Calculated properties

crystal; symmetry; case; functional; remark; result; measured
Ag₄CaBi₂; C2/m; -; DFT-PBEsol; -; "density ρ 9.458 g cm⁻³; mean nearest-neighbour distance 2.903 Å; a 8.531 Å; b-axis lattice constant 4.608 Å; lattice parameter c 8.188 Å; cell angle beta (conventional cell) 104.0 deg"; -
Ir5Ni3; Cmmm; -; DFT-r2SCAN; -; electronic DOS in a window of about ±0.2 eV centered on the Fermi energy 1.531 states/eV per atom; -
technetium hexafluoride; R3̄; -; GAM; doubtful: a missing or small moment may come from starting with too little spin, or none; electronic DOS in a window of about ±0.2 eV centered on the Fermi energy 1.751 states/eV per atom; -
Lu₃Ru₂Zn₄; C2/m; -; DFT-r2SCAN; -; cell volume per atom 17.9 A^3/atom; -
In₆N₃As₂Sb; Cm; -; DFT-PBEsol; -; cell volume per atom 21.8 A^3/atom; -
Mn₆O; P3̄1m; -2.25% axial strain in the [112̄0] direction; CHGNet 0.3.0 (machine-learned potential); doubtful: it relaxed to a cell whose proportions differ from the given one's by over 8%; cell volume per atom 10.2 A^3/atom; -
Al₂TeS₄; C2/m; shear strain of +4.5% between the [010] and [100] directions; DSH; -; calculated band-gap energy 2.91 eV; -
Hg₅SSeTe₃; R3m; -; DFT-r2SCAN; -; "a 4.512 Å; lattice parameter c 55.22 Å; density ρ 7.658 g cm⁻³; mean nearest-neighbour distance 2.714 Å"; -
Mg₂Hf₂Mn; I4/mmm; -; DFT-r2SCAN; -; cell volume per atom 19.7 A^3/atom; -
SrBi2O6; P-31m; +1% uniaxial strain along [11-20]; mBJ; -; median of the energy distribution of optical transitions 7.908 eV; -
NbMo5; P-3m1; -; LDA (VWN); -; electronic DOS in a window of about ±0.2 eV centered on the Fermi energy 0.531 states/eV per atom; -
copper indium sulfide; Fdd2; I4̄2d-ordered; DFT-r2SCAN; -; "a 7.806 Å; b-axis lattice constant 7.808 Å; lattice parameter c 11.13 Å; density ρ 4.749 g cm⁻³; mean nearest-neighbour distance 2.355 Å"; CuInS2 (tetragonal, I-42d): density = 4.73 g/cm³
BaLaC; P4/nmm; -; DFT-HSE06; -; calculated band-gap energy 0.00 eV; -
Ag₃Ga₂; C2/m; -; MACE-MPA-0 (machine-learned potential); -; lowest ω_opt(Γ) (< 0 if imaginary) -50.76 1/cm; -
Zr6GaSi; P-6m2; -; SCAN; -; electronic DOS in a window of about ±0.2 eV centered on the Fermi energy 0.580 states/eV per atom; -
NbPtSe₂Te₂; P3̄m1; -; DFT (LDA); -; cell volume per atom 22.1 A^3/atom; -
TiNb₄Mo; F4̄3m; using the TiV₄Mo cell parameters; DFT-HSE06; -; bulk modulus K 409 GPa; -
GaB₄As₃PSb; P1; under biaxial strain of +1% in the (100) plane; DFT-HSE06; -; calculated band-gap energy 1.53 eV; -
TaNbO₅; Pm; -; DFT-HSE06; -; calculated Eg (direct) 3.755 eV; -
WPBi; I4/mmm; -; DFT-r2SCAN; doubtful: it includes the strain energy of another functional's geometry; formation energy from the elements 0.02 eV per atom; -
Nb2Co4AlGa; P4/mmm; P4/mmm order with 100% unlike pairs; PBEsol+DMFT; -; "largest screened d-shell local moment in the paramagnetic phase 0.568 Bohr magnetons; largest equal-time local magnetic moment of any d shell 1.703 Bohr magnetons; mass enhancement factor 2.057"; -
Li2PtH6; Fm-3m; +1% uniaxial strain along [110]; vdW-DF-C09; -; "ΔE vs. the undeformed cell 0.145 meV per atom; σ_uniaxial (tensile > 0) 0.570 GPa"; -
alpha-mercury sulfide; -; -; rev-vdW-DF2; -; bulk modulus K 23 GPa; bulk modulus = 19.4 GPa (powder, high-pressure X-ray diffraction to 20 GPa)
BeHg₃STe₃; Amm2; -; SCAN; -; formation energy from the elements -0.21 eV per atom; -
Ga2Al4N5P; P3m1; -; DFT-r2SCAN; -; cell volume per atom 12.0 A^3/atom; -
PdTe2; P-3m1; -1.5% biaxial strain in the (10-10) plane; DFT-HSE06; -; calculated band-gap energy 0.00 eV; unstrained PdTe2 (C6, P-3m1): band gap = 0 eV (a metal, no gap)
Ir₇Co; I4/mmm; -; DFT-HSE06; -; magnetic moment 0.00 μB/atom; -
V₂Fe; I4/mmm; using the V₂Ru cell parameters; rMS-RPBEl; doubtful; magnetic moment 0.06 μB/atom; -
ordered Mg₀.₅Hg₀.₅Te; Pmn2₁; +0.75% axial strain in the [010] direction; DFT-PBEsol; -; average electron effective mass 0.07 mₑ; -
alpha-PbO; P4/nmm; -; r2SCAN+rVV10; -; average electron effective mass 0.32 mₑ; -
CsCN; Pmmn; -; DFT-r2SCAN; -; formation energy from the elements -0.41 eV per atom; CsCN (Pm-3m): formation enthalpy = -27 kcal/mol (298 K)
arsenic trioxide; R3m; -; DFT (LDA); doubtful: it relaxed to a cell whose proportions differ from the given one's by over 8%; orientationally averaged effective hole mass (harmonic average) 0.666 mₑ; -